Computed values

crystal; symmetry; method; result; experimental value
AcAl2; P6/mmm; r²SCAN; V/N 28 Å^3/atom; -
triclinic SnRu2Mo4Se8; P-1; r2SCAN+rVV10; V/N 21 Å^3/atom; -
RbAcTe2; R-3m; r2SCAN+rVV10; heat of formation -1.8 eV per atom; -
Si: the Si(001) surface with 3 Ge added, structure 8adaba; -; PBEsol; energy relative to the initial configuration -0.26 eV; -
trigonal CsLa2H2S2(0001) slab; P-3m1; r²SCAN; surface energy 0.4 J/m2; -
Li3Mg2BiTe2; I-4m2; r²SCAN; heat of formation -0.9 eV per atom; -
rhombohedral Tl2O; R-3m; HSE06+D3; V/N 22 Å^3/atom; volume = 22.51 Å³/atom (diffraction)
monoclinic Rb2KLaF6; P21/c; r²SCAN; "density 3.63 g/cc; formation energy with respect to competing phases 43 meV atom⁻¹; cohesive energy (E_coh) 4.68 eV per atom"; -